First-principles data

r²SCAN+rVV10 run on Br7 Ca2 Rb3 (I4/mmm) finished: formation energy = -2.15 eV per atom
r²SCAN+rVV10 run on silver gallium selenide (P3_221) finished: density = 5.91 g/cm³, energy above competing phases = 64 meV/atom, cohesive energy = 3.35 eV/atom [measured: AgGaSe2 (I-42d): cohesive energy 3.651 eV per atom (mass spectrometry); AgGaSe2 (chalcopyrite, I-42d): density 5.84 g/cm³ (X-ray)]
r²SCAN run on LaCuO2 (P4/nmm) finished: density = 6.93 g/cm³, energy above competing phases = 353 meV/atom, cohesive energy = 5.54 eV/atom
r²SCAN run on bismuth telluroiodide (P3m1) finished: electronic permittivity by r2SCAN = 12.18 [measured: electronic permittivity 19 (in the basal plane)]
r²SCAN+U run on Cu1 Ni2 O3 (C2/m) finished: largest atomic moment = 1.64 μB, magnetisation = 0.00 T
PBEsol+DMFT at 600 K with a fixed double counting, paramagnetic run on As4 Fe1 La2 (Fmm2), double counting: fixed, kelvin: 600 finished: paramagnet's gap by DMFT = 0.0 eV, mass enhancement by DMFT = 3.5, electronic heat capacity coefficient γ by DMFT, per formula unit = 42.6 mJ/(mol K²), paramagnet's largest lasting local moment along one axis by DMFT = 2.0 μB, largest instantaneous local moment along one axis by DMFT = 2.39 μB
r²SCAN run on Ba1 H2 Si1 (Pnma) finished: formation energy = -0.42 eV per atom
HSE06 run on Na1 P1 Zn1 (F-43m) finished: calculated band gap = 1.42 eV
PBE run on Ga1 Hf1 Ni1 (P-62m) finished: density = 10.91 g/cm³, energy above competing phases = -88 meV/atom, cohesive energy = 5.23 eV/atom, states at Fermi level = 0.29 per eV per atom
HSE06 run on ordered BSe0.5S0.5 (R3m) finished: calculated band gap = 2.79 eV
the Bethe-Salpeter equation (on r²SCAN's bands) run on Ba1 Br5 Tl3 (P2_12_12_1), gap: HSE06 finished: binding energy of the lowest singlet exciton by the Bethe-Salpeter equation = 0.498 eV, height of the first bright exciton above the lowest singlet = 21 meV, separation of the lowest singlet from the first that isn't dark = 21 meV, total oscillator strength of the first bright exciton = 0.33 per nm³, best-polarised oscillator strength of the first bright exciton = 1.0 per nm³, height of the lowest singlet exciton above the lowest triplet = 186.7 meV
r²SCAN run on Rb3Ru2O8 (R-3m) (remark: the magnetic order is undecided) finished: largest atomic moment = 0.59 μB, magnetisation = 0.15 T, size of the spin polarisation at Fermi level = 100 %, lead of parallel spins over the best other order = 1 meV per magnetic atom
r²SCAN run on RuOsTe4 (P2/m) finished: density = 9.58 g/cm³, energy above competing phases = 0 meV/atom, cohesive energy = 4.18 eV/atom
r²SCAN+rVV10 run on ordered Cs1.5Rb1.5ScCl6 (Ia-3d) finished: density = 2.63 g/cm³, energy above competing phases = 108 meV/atom, cohesive energy = 3.82 eV/atom
r²SCAN+U+rVV10 run on La2VMoO6 (P21/c) (remark: the magnetic order is undecided) finished: net magnetic moment = 0.10 μB per atom
r²SCAN run on Fe4 Sc1 Si4 V1 (Pmc2_1) finished: volume = 12.6 Å³ per atom
r²SCAN run on LaRh2Al3 (Cmcm) finished: density = 6.40 g/cm³, energy above competing phases = 29 meV/atom, cohesive energy = 5.18 eV/atom, states at Fermi level = 0.45 per eV per atom
r²SCAN run on Cr3O5 (C2/c) finished: net magnetic moment = 1.00 μB per atom
HSEsol run on ordered In0.5Al0.5P (Pmc2_1) finished: calculated least direct gap = 2.42 eV, density = 3.76 g/cm³, energy above competing phases = 10 meV/atom [measured: In0.5Al0.5P (zincblende random alloy, F-43m): smallest direct gap 2.6 eV (film, low-temperature optical absorption)]
r²SCAN run on Al3 La2 Lu1 (P6_3/mmc) finished: net magnetic moment = 0.00 μB per atom
r²SCAN run on Ca3 F3 N1 (Pm-3m) finished: shear modulus = 57 GPa, Young's modulus = 139 GPa
HSE06 run on SCBO (I-42m) finished: calculated least direct gap = 3.97 eV
r²SCAN+U run on perovskite sodium uranate(V) finished: bulk modulus = 92 GPa
r²SCAN run on double perovskite Sr2ScReO6 finished: largest atomic moment = 0.89 μB, magnetisation = 0.00 T, lead of parallel spins over the best other order = -9 meV per magnetic atom
r²SCAN+rVV10 run on Fr2 Mg1 Sn1 Te4 (I-42m) finished: net magnetic moment = 0.00 μB per atom
r²SCAN linear response run on alpha-molybdenum trichloride finished: magnon bandwidth by linear response = 53 meV, Curie-Weiss temperature by linear response = -276 K, magnon speed by linear response = 21.4 km/s
r²SCAN run on Al2 Mg1 Mn1 O6 (R3) finished: formation energy = -2.85 eV per atom
r²SCAN+rVV10 run on Cs2 Pt1 Xe2 (I-42d) finished: volume = 55.3 Å³ per atom
G0W0 with the Bethe-Salpeter equation (from r²SCAN) run on Cl4 Mg1 N2 Zr2 (P-3m1) finished: energy of the lowest direct exciton by G0W0 and the Bethe-Salpeter equation = 3.01 eV, calculated binding energy of the exciton that the optical gap counts = 0.49 eV
HSE06 run on Li1 O4 Si1 Y1 (Cc) finished: calculated least direct gap = 7.29 eV
PBE0 run on rubidium hexafluoroantimonate (R-3) finished: net magnetic moment = 0.00 μB per atom
HSEsol run on In2TiCl6 (Fm-3m) finished: calculated least direct gap = 2.53 eV, density = 3.58 g/cm³, energy above competing phases = 35 meV/atom